ZrHfO4 [P-4m2], -1% biaxial strain in the (001) plane by PET-MAD-S 1.6 (machine-learned potential) => atomic volume 11.0 A^3/atom
Ta5Nb [P2/m], -2.4% uniaxial strain along [001] by PET-MAD-S 1.6 (machine-learned potential) => atomic volume 18.1 A^3/atom
trigonal Cd2 Se1 Te1 [P3m1] by PET-OMat-S (machine-learned potential) => atomic volume 33.1 A^3/atom
L12-ordered CuAu3 by r2SCAN => atomic volume 16.1 A^3/atom; vs measured: volume = 15.76 Å³/atom (diffraction)
cubic Ba1 Hf1 O6 Sr1 Zr1 [F-43m] by r2SCAN => atomic volume 14.4 A^3/atom
Mo (molybdenum) by MS2 => atomic volume 15.6 A^3/atom; vs measured: volume = 15.57 Å³/atom (diffraction)
monoclinic Pt1 S4 Sn1 [C2/m], +1.5% strain applied along the [001] axis by PBE+D3(BJ) => atomic volume 20.9 A^3/atom
monoclinic K2 O1 S3 Y2 [Pm] by r2SCAN => atomic volume 24.0 A^3/atom